Task: estimate the r2SCAN meta-GGA result for CuSr2K2O2F4 [I4/mmm].
Answer: average volume per atom 16.0 Å3/atom

Q: What does DFT (PBE) give for Be8Ni9Tm2 [R-3m]?
A: The average volume per atom is 11.2 Å3/atom.

Task: estimate the r2SCAN+rVV10 result for RbCsSe [Pnma].
Answer: average volume per atom 40.1 Å3/atom

Q: What does r2SCAN meta-GGA give for AuLaSb [P63mc]?
A: The average volume per atom is 27.4 Å3/atom.
Measurements on AuLaSb (P63/mmc) find a volume of 26.13 Å³/atom (295 K, diffraction).